{"compound": "4H-SiC", "system": "-1.5% biaxial strain in the (0001) plane", "method": "DFT-PBEsol", "volume [Å³/atom]": 10, "experimental value": "unstrained SiC (R3m): volume = 10.36 Å³/atom (diffraction)"}
{"compound": "Sn3SiO8", "space_group": "R-3, #148", "method": "DFT (LDA)", "volume [Å³/atom]": 10}
{"compound": "Cs3Bi", "space_group": "Fm-3m, #225", "system": "at 2 GPa", "method": "DFT-PBEsol", "volume [Å³/atom]": 42}
{"compound": "GaAlP2", "space_group": "P3m1, #156", "method": "DFT-PBE", "volume [Å³/atom]": 21}
{"compound": "AlInO3", "space_group": "R3c", "system": "at 10 GPa", "method": "DFT-PBE", "volume [Å³/atom]": 10}
{"compound": "cubic KSnI3", "system": "at 4 GPa", "method": "DFT (LDA)", "volume [Å³/atom]": 39}
{"compound": "ZnIn2SiO6", "space_group": "R-3", "system": "+3% biaxial strain in the (0001) plane", "method": "DFT-PBEsol", "volume [Å³/atom]": 11}
{"compound": "CoNi3Si8", "space_group": "Pm-3m, #221", "system": "-1% biaxial strain in the (111) plane", "method": "PET-OMat-S (machine-learned potential)", "volume [Å³/atom]": 13}
{"compound": "Rb2O6IBr", "space_group": "R3m, #160", "method": "DFT-r2SCAN", "volume [Å³/atom]": 18}
{"compound": "post-perovskite CaIrO3", "system": "-0.8% biaxial strain in the (001) plane", "method": "DFT-PBEsol", "volume [Å³/atom]": 11, "experimental value": "unstrained CaIrO3 (Cmcm): volume = 11.34 Å³/atom (298 K, diffraction)"}
{"compound": "rhombohedral CsGeCl3", "space_group": "R3m", "system": "+1.5% biaxial strain in the (0001) plane", "method": "SevenNet-l3i5 (machine-learned potential)", "volume [Å³/atom]": 35}
{"compound": "Ga3AlN4", "space_group": "P-43m, #215", "method": "PET-OMAD-S (machine-learned potential)", "volume [Å³/atom]": 11}